{"formula": "SrBaTi2O6 (strontium barium titanium oxide)", "sg": "Fm-3m, cubic", "xc": "SevenNet-l3i5 (machine-learned potential)", "formation energy [eV per atom]": -3.11}
{"formula": "Al2Ga2P3As", "sg": "Pm, monoclinic", "xc": "r2SCAN+D4", "electron band mass [m_e]": 0.30}
{"formula": "normal spinel magnesium orthostannate", "sg": "Fd-3m, cubic", "case": "at 2.5 GPa", "xc": "HSE03", "calculated Eg [eV]": 3.52}
{"formula": "BaCaTi2O6 (barium calcium titanium oxide)", "sg": "P4/mmm, tetragonal", "case": "with the lattice vectors of SrCaTi2O6", "xc": "PBE", "average nearest-neighbor distance ⟨dNN⟩ [Å]": 2.097, "avg. NN distance at the Ba site (12 neighbors) [Å]": 2.814}
{"formula": "HfZr2CrN4 (hafnium zirconium chromium nitride)", "sg": "C2/m, monoclinic", "xc": "PET-OMat-S (machine-learned potential)", "bulk modulus K [GPa]": 242}
{"formula": "GeSi7", "sg": "P3m1, trigonal", "xc": "PBEsol", "lowest q = 0 optical phonon frequency ν_opt (minus sign if imaginary) [cm-1]": 70.95}
{"formula": "Cu4O2SeS", "sg": "P2, monoclinic", "case": "ε_biax = -0.75% in the (001) plane", "xc": "PBE+D3(BJ)+U", "calculated Eg [eV]": 0.00}
{"formula": "3R-WS2", "sg": "R3m", "case": "+1.6% uniaxial strain along [11-20], other dimensions held", "xc": "MACE-MPA-0+D3(BJ) (machine-learned potential)", "ΔE vs. the undeformed cell [meV/atom]": 3.653, "stress along the uniaxial loading direction (positive for tension) [GPa]": 4.021}
{"formula": "NbMoTiVO8", "sg": "Cm", "xc": "LDA", "cell volume per atom [Å³/atom]": 11.9}
{"formula": "cubic calcium fluoride", "measured": "smallest direct gap 11.7 eV (fluorite, single crystal, Γ15-Γ1 interband transition, above exciton peak, reflection spectra)", "xc": "r²SCAN", "calculated min. direct gap [eV]": 8.240}
{"formula": "potassium cobalt fluoride", "sg": "P4/mmm, tetragonal", "case": "at 6 GPa", "measured": "KCoF3 (P4/mmm) at ambient pressure: ordered moment 3.33 μB (powder, for Co, neutron diffraction)", "xc": "LDA", "DOS near EF (about ±0.4 eV) [states/eV per atom]": 0.683, "maximum local spin moment [Bohr magnetons]": 2.466}
{"formula": "ZrTiInC", "sg": "P-6m2", "xc": "LAK", "remark": "doubtful: it includes the strain energy of another functional's geometry", "formation energy [eV per atom]": -0.72}
{"formula": "YCl", "sg": "R-3m", "xc": "r²SCAN", "DOS near EF (about ±0.2 eV) [states/eV per atom]": 1.810, "mean Fermi velocity ⟨vF⟩ [10⁵ m/s]": 0.958}
{"formula": "Rb4GaNbF12 (rubidium gallium niobium fluoride)", "sg": "P-3m1, trigonal", "xc": "HSE06", "calculated min. direct gap [eV]": 5.281}
{"formula": "GaAlPSb", "sg": "Pmm2, orthorhombic", "xc": "rVV10", "remark": "doubtful: it includes the strain energy of another functional's geometry", "formation energy [eV per atom]": -0.28}
{"formula": "Nb3TaO8 (niobium tantalum oxide)", "sg": "C222, orthorhombic", "case": "ε_biax = +2% in the (100) plane", "xc": "r²SCAN", "remark": "doubtful", "DOS near EF (about ±0.4 eV) [states/eV per atom]": 0.202}